Within PET-OMat-S (machine-learned potential), antifluorite Mg2Pb (uniaxial strain ε = -1% along [110]) (remark: without LO-TO splitting) is found to have a maximum zone-center phonon frequency (no LO-TO splitting) of 199 cm-1.

Within RPBE, Mg4SeTe3 [P3m1] is found to have a calculated lowest direct band-gap energy E_dir of 2.063 eV.

rocksalt YSe (-1% isotropic strain within the (001) plane) was studied in DFT-PBE, where its atomic volume equals 23.6 Å³/atom. Experiment gives unstrained YSe (Fm-3m) a volume of 23.19 Å³/atom (diffraction).

trigonal Sn4S3SeTe4 [P3m1, No. 156] was studied in DFT-r2SCAN (remark: doubtful: it includes the strain energy of another functional's geometry), where its enthalpy of formation equals -0.20 eV per atom.

hexagonal TmFe2Ni [P6_3/mmc, No. 194] was studied in DFT-PBE, where its enthalpy of formation equals -0.19 eV per atom.

Within DFT-PBE, orthorhombic Nd3FeP2 [Pnma, No. 62] is found to have an enthalpy of formation of -0.95 eV per atom.

Within DFT-r2SCAN, diamond-cubic Ge (remark: without LO-TO splitting) is found to have a maximum zone-center phonon frequency (no LO-TO splitting) of 296 cm-1. Experimentally, it has a highest zone-centre phonon of 301 cm⁻¹ (Raman spectroscopy).

Within DFT (LDA), ZrTiSe4 [P2/m] (+0.5% biaxial strain in the (100) plane) is found to have an average DOS within approximately ±0.2 eV of the Fermi level of 0.219 states/eV per atom, a strain energy per atom of 0.468 meV/atom and an average in-plane normal stress (+ tensile, − compressive) of 0.692 GPa.

tetragonal TiMoN [I4_1md, No. 109] (uniaxial strain ε = -2.4% along [100]) was studied in DFT-PBEsol, where its unit-cell parameter c equals 8.235 Å, its density equals 7.385 g/cm3, its average nearest-neighbor distance equals 2.040 Å, its smallest first-neighbour distance of nitrogen equals 2.016 Å, its longest N–neighbour distance in the first coordination sphere equals 2.109 Å and its average Poisson strain equals 1.246 %.

hexagonal GeSb4Te7 was studied in rev-vdW-DF2, where its enthalpy of formation equals -0.12 eV per atom. Experiment gives it a formation enthalpy of -135.32 kJ/mol (layered tetradymite-like, 298 K, silver-saturated, extrapolated from 455-505 K, EMF of galvanic cells).

monoclinic LuScTa2O8 [P2, No. 3] (+1.6% isotropic strain within the (001) plane) was studied in MACE-MPA-0 (machine-learned potential), where its strain energy per atom equals 5.044 meV/atom and its average in-plane normal stress (+ tensile, − compressive) equals 4.019 GPa.

cubic Li2NaPb [Fm-3m, No. 225] was studied in DFT-PBEsol, where its incompressibility equals 24 GPa.

Within PBE+U, NiZnSi2O6 [C2/c] is found to have a maximum spin magnetic moment on a single atom of 1.810 Bohr magnetons.

monoclinic ordered Si0.5Ge0.25Sn0.25 [Cm, No. 8] (under uniaxial strain of +1% in the [100] direction, other dimensions fixed) was studied in GFN1-xTB (tight binding), where its strain energy per atom equals 0.856 meV/atom and its uniaxial normal stress (compression negative) equals 1.056 GPa.

tetragonal Sr2TiNbO6 [I4/m, No. 87] (ε_biax = +3% in the (001) plane, all other strains zero) was studied in AM05, where its calculated band gap equals 0.00 eV.

orthorhombic InAlAsBi [Pmm2, No. 25] was studied in PET-OMat-S (machine-learned potential), where its incompressibility equals 43 GPa.